Computed values

B1 Ir3 Rh3 Sc2 (Fmm2, no. 42) (without spin polarization) was studied in r²SCAN, where its G-modulus equals 120 GPa and its Young's modulus E equals 308 GPa.

K2NiF4-type Sr2VO4 was studied in PBE+U, where its calculated E_g (direct) equals 1.16 eV. Experiment gives Sr2VO4 (I4/mmm) a band gap of 0.2 eV (film, optical conductivity).

As2 Na1 Ni2 (I4/mmm, no. 139) was studied in BEEF-vdW, where its density ρ equals 5.63 g/cm³ and its electronic DOS g(E_F) equals 0.60 per eV per atom.

Within r²SCAN, ThCr2Si2-type LaCo2P2 (I4/mmm, no. 139) (remark: the magnetic order is undecided) is found to have a largest site-resolved magnetic moment of 0.70 μB, a magnetisation μ_0M of 0.00 T, an absolute spin polarisation at the Fermi level of 0.0 % and an energy by which FM order is favored over the best competing order of -0.5 meV per magnetic atom. When it is measured, the ordered moment is 0.4 μB (tetragonal, for Co) and the saturation moment per atom is 0.16 μB.

Be3 Ge1 V2 (P63/mmc, no. 194) (without spin polarization) was studied in r²SCAN, where its bulk modulus B_0 equals 176 GPa.

Within r²SCAN, Cu3 Sb1 Se3 (R-3, no. 148) is found to have a formation enthalpy of -0.14 eV per atom. Experimentally, Cu3 Sb1 Se3 (Pnma) has a formation enthalpy of -164 kJ/mol (298 K, EMF).

Within r²SCAN, Ba1 O4 Sr1 Zr1 (I4mm, no. 107) is found to have a magnetic moment per atom of 0.00 μ_B/atom.

Na1 Nd1 Te2 (R-3m, no. 166) was studied in GGA-PBE, where its density ρ equals 5.17 g/cm³ and its ΔE vs. competing phases equals -66 meV per atom.